Formula  Symmetry  Case  Method  Remark  Result  observed
TlTaS3  Pnma  (010) surface, 5.2 Å film  HSE06@PBE  -  calculated minimum direct band gap 2.263 eV  bulk TlTaS3 (chain structure of edge-sharing double octahedra, Pnma): band gap 0.78 eV (powder, optical measurement)
NbTi$_{4}$N$_{5}$  C2/m  S$_\text{N}$ (next to 2 Nb and 4 Ti), 1 in 15  DFT (PBEsol)  -  a 10.09 Å; lattice parameter b 3.031 Å; cell parameter along the c axis 7.456 Å; mean dopant–neighbour distance over the 6 closest atoms 2.355 Å; volumetric strain based on volume per atom 3.712 %  -
Mo$_{2}$WS$_{3}$Se$_{3}$  -  nanosheet  hybrid DFT (HSE06)  -  calculated energy gap 2.2 eV  -
rock-salt SnSb  Fm-3m  (001) surface, 6.2 Å film  DFT (PBE)  -  average nearest-neighbor distance 2.951 Å; extent of the slab's atomic coordinates along the surface normal 3.618 Å; minimum interatomic distance 2.951 Å  -
ZrSnS4  Imma  (110) surface, 10.3 Å film  optB88-vdW  -  calculated energy gap 1.1 eV  -
alpha-quartz SiO2  P3121  (0001) surface, 9.2 Å film  PW91  -  electron affinity (EA) 4.4 eV  SiO2 (phase not stated): electron affinity 0.9 eV
AuLa  Cmcm  (010) surface, 22.7 Å film  SevenNet-0 (machine-learned potential)  -  surface energy γ 0.4 J/m^2  -
Sn$_{4}$SeS$_{3}$  Pm  nanosheet, 1 layer  rev-vdW-DF2  doubtful  electron affinity (EA) 3.5 eV  -
Cd$_{5}$Mg$_{3}$Te$_{8}$  Amm2  Au$_\text{Cd}$ (site 3 of 3), 1 in 10  DFT (PBE)  -  calculated largest E$_{g}$ near the Fermi energy 0.861 eV; calculated ε(lowest unoccupied) − ε(highest occupied) 0.000 eV  -
B1 lithium fluoride  -  (001) surface, 13.7 Å film  PBE+D3(BJ)  -  electron affinity (EA) 0.6 eV  LiF (Fm-3m): electron affinity 1 eV (nanostructure, 15 nm nanocrystalline film on Si(001), not epitaxial, (e)
Pb$_{5}$S$_{4}$Se  I4/mmm  (100) surface, 4.2 Å film  vdW-DF-C09  doubtful: it includes the strain energy of another functional's geometry  surface energy γ 0.5 J/m^2  -
WPtNi  Imm2  (100) surface, 6.8 Å film  DFT (PBEsol)  -  surface energy γ 3.0 J/m^2  -
Ta2NbN3  R32  neutral N vacancy, 24-atom cell, from the pure elements  DFT (LDA)  -  formation enthalpy 5.4 eV  -
fcc nickel  -  (001) surface, 14.1 Å film  SevenNet-0 (machine-learned potential)  -  surface energy γ 1.9 J/m^2  Ni (Fm-3m): mean surface energy 1.73 J/m²
GaTlSeTe  -  As$_\text{Te}$ in a sheet, 25% As  PBE+D3(BJ)  doubtful  workfunction 4.8 eV  -
gallium(II) selenide  -  Se$_\text{Ga}$[0] in a sheet, 36-atom cell, Se-rich  DFT (PBEsol)  -  formation enthalpy 1.9 eV  -
Al$_{2}$AsSb  R3m  (11$\bar{2}$0) surface, 10.6 Å film  DFT (PBEsol)  -  IP 4.9 eV  -
MoTe2  P21/m  sheet, 1 layer  rev-vdW-DF2  -  workfunction 4.5 eV  MoTe2 (1T' (monoclinic), P21/m): work function 4.5 eV (film, UPS)
NbTa$_{2}$Ge$_{3}$Si$_{3}$  C2  (001) surface, 13.3 Å film  DFT (PBE)  -  workfunction 4.3 eV  -
Ga$_{3}$InS$_{4}$  P3m1  V$_\text{S}$[0] (site 4 of 4), 32-atom cell, from the pure elements  rev-vdW-DF2  -  formation enthalpy 3.1 eV  -
vanadium monoselenide  P6$_{3}$/mmc  (11$\bar{2}$0) surface, 7.3 Å film  DFT (PBE)  not the ground state  mean density of states in a window of roughly ±0.4 eV centred on E$_{F}$ 0.910 states/eV per atom; spin polarization around the Fermi energy 55.62 %; largest atomic spin magnetic moment 3.008 μB  -
NiAs-type PtSn  P63/mmc  (10-10) surface, 10.7 Å film  DFT (PBEsol)  -  surface energy γ 1.1 J/m^2  -
Ca$_{7}$Sr  P$\bar{6}$m2  -  DFT (LDA)  -  calculated energy gap 0.0 eV  -
LuRuS2  R-3m  (11-20) surface, 7.7 Å film  DFT (PBE)  -  workfunction 3.9 eV  -
AlIn$_{2}$ScYN$_{5}$  Imm2  -  DFT (LDA)  doubtful  hole eff. mass (directional harmonic avg.) 0.496 m_0  -
ZrHfS$_{2}$Se$_{2}$  Cm  -  PBE+D3(BJ)  -  volume 23 Å3/atom  -
ilmenite-type sodium niobium oxide  R$\bar{3}$  (10$\bar{1}$1) surface, 4.4 Å film  MACE-MPA-0 (machine-learned potential)  -  surface energy γ 0.6 J/m^2  -
GaInPSb  P3m1  (11$\bar{2}$0) surface, 6.4 Å film  DFT (PBE)  -  electron affinity (EA) 4.6 eV  -
SnPt$_{3}$  Cmmm  Al$_\text{Sn}$, under -1.5% of biaxial strain in the (110) plane, 1 in 8  DFT (PBEsol)  -  a 5.581 Å; lattice parameter b 5.719 Å; cell parameter along the c axis 3.946 Å; mean dopant–neighbour distance over the 12 closest atoms 2.765 Å; volumetric strain based on volume per atom -0.902 %  -
antifluorite magnesium germanide  Fm$\bar{3}$m  B$_\text{i}$[0], 24-atom cell  DFT (PBEsol)  -  maximum change in position of a host atom 0.106 Å  -
magnesium germanium arsenide  Pna2$_{1}$  (010) surface, 8.4 Å film  SCAN  doubtful: it includes the strain energy of another functional's geometry  surface energy γ 0.6 J/m^2  -
ZnMg$_{3}$KAsO$_{3}$  Amm2  -  SevenNet-0 (machine-learned potential)  -  VRH shear modulus G 21.51 GPa; E$_{Hill}$ 56.78 GPa; highest zone-center phonon frequency of the computed cell 582.4 cm^-1  -